Crystal  Symmetry  System  Theory  Remark  Result  measured
Ga3AlO6  Cm  -2% uniaxial strain along [010]  PET-MAD-S 1.6 (machine-learned potential)  -  E_strain 4.029 meV/atom; applied uniaxial stress (σ > 0 for tension) -6.241 GPa  -
HfGeO4  P-4m2  -  MACE-MPA-0 (machine-learned potential)  -  E_f -2.53 eV per atom  -
CuPt-ordered InGaSb2  -  -  PET-MAD-S 1.6 (machine-learned potential)  without LO-TO splitting  top zone-centre optical mode 204 cm^-1  -
InGa2N3  Cm  under biaxial strain of -3% in the (001) plane  GFN1-xTB (tight binding)  -  volume 13.8 Å³ per atom  -
Ge2SiN4  P2_1/m  -  PET-MAD-S 1.6 (machine-learned potential)  -  E_f -0.56 eV per atom  -
Cu2Al3  Immm  -  DFT (PBEsol)  -  cell length a 2.731 Å; b-axis length 3.623 Å; length of lattice vector c 13.96 Å; ρ_calc 4.999 g/cc; mean NN distance 2.631 Å; shortest Al nearest-neighbour distance 2.623 Å  -
HfSiS  P4/nmm  under biaxial strain of +1% in the (001) plane  DFT (PBEsol)  -  volume 16.4 Å³ per atom  unstrained HfSiS (P4/nmm): volume = 16.52 Å³/atom (diffraction)
MnFeNi6  P4/mmm  under biaxial strain of -2.25% in the (110) plane  DFT (PBEsol)  doubtful  E_strain 15.34 meV/atom  -
Nb2MnRu5C2  P4/mbm  -  DFT (PBE)  -  maximum local spin moment 3.390 Bohr magnetons  -
HfZr4N5  C2/m  sheared by +4.5% between the [010] and [100] axes  DFT (PBE)  -  mean NN distance 2.237 Å; shortest Hf nearest-neighbour distance 2.212 Å; maximum distance from Hf to its first-shell neighbors 2.298 Å  -
A7 Sb  -  under biaxial strain of -2.4% in the (0001) plane  DFT (PBEsol)  doubtful: the k-mesh, or the interpolation on it, may be too coarse  near-Fermi-level density of states (DOS, window half-width ≈ 0.2 eV) 0.189 states/eV per atom  -
LaNbO3  Pm-3m  -  vdW-DF-cx  -  Hill-averaged Poisson ratio 0.419  -
Hf4S7Se  P3m1  -  PBE+D3(BJ)  -  ρ_calc 6.440 g/cc; mean NN distance 2.547 Å; cell length a 3.614 Å; length of lattice vector c 23.20 Å; average distance from the Hf site to its 6 nearest neighbors 2.552 Å  -
LiBGeO4  I-4  +1.2% biaxial strain in the (001) plane  r2SCAN+D3(BJ)  -  effective mass of electrons 0.58 m0  -
NbSi3C2Ge2  Amm2  P = 10 GPa  DFT (PBEsol)  -  near-Fermi-level density of states (DOS, window half-width ≈ 0.2 eV) 0.311 states/eV per atom  -
NbSi3CGe3  R3m  -  GFN1-xTB (tight binding)  -  lowest optical phonon frequency at Γ (imaginary shown as negative) 56.13 cm^-1  -